r2SCAN+rVV10 gives zinc-blende manganese selenide a calculated band gap of 2.12 eV. When MnSe (F-43m) is measured, the band gap is 3.4 eV (film).

HSEsol predicts that AlTlSiTe$_{4}$ (P2) has a calculated band gap of 0.95 eV.

HSE06 predicts that Dy2CdO4 (Fd-3m) (remark: 4f levels left out) has a calculated band gap of 4.06 eV.

DD-RSH-CAM gives ordered K$_{0.5}$Na$_{0.5}$Cl (I4$_{1}$/amd) a calculated band gap of 8.98 eV.

r2SCAN0 predicts that K$_{2}$SiF$_{6}$ (potassium hexafluorosilicate) (P$\bar{3}$m1) has a calculated band gap of 11.51 eV. When K2SiF6 (Fm-3m) is measured, the optical gap is 9.6 eV (powder, 7.3 K, exciton peak in synchrotron VUV luminescence excitation spectrum).

r2SCAN predicts that ZrN (P63/mmc) has a calculated band gap of 0.00 eV. In the lab, ZrN (NaCl type, Fm-3m) shows a band gap of 0 eV (a metal, no gap).

HSE06 gives Y$_{2}$LiAsSe$_{2}$ (P$\bar{3}$m1) a calculated band gap of 1.09 eV.

HSE06 predicts that LaPb$_{2}$F$_{7}$ (R$\bar{3}$m) has a calculated band gap of 5.77 eV.

GW (G0W0@r2SCAN) gives irarsite (IrAsS) (P2$_{1}$3) (start: r²SCAN) a calculated band gap of 2.16 eV.

r2SCAN+rVV10 predicts that CaNaC$_{8}$ (Cmmm) has a calculated band gap of 0.00 eV.

r2SCAN+rVV10 predicts that Rb$_{2}$Te (rubidium telluride) (P$\bar{6}$2m) has a calculated band gap of 1.99 eV. As measured, Rb2Te (phase not stated) has a band gap of 3.3 eV.

r2SCAN gives EuAg4Al (P-6m2) a calculated band gap of 0.00 eV.

r2SCAN gives MnSr$_{4}$Te$_{5}$ (R$\bar{3}$m) a calculated band gap of 1.59 eV.

HSE06 gives MgLaBaSbO$_{6}$ (P2$_{1}$/m) a calculated band gap of 5.24 eV.

HSE06 predicts that Cs$_{2}$Ge$_{2}$O$_{3}$ (I2$_{1}$3) has a calculated band gap of 2.40 eV.

r2SCAN+D4 predicts that RhO(OH) (Pna21) has a calculated band gap of 1.42 eV.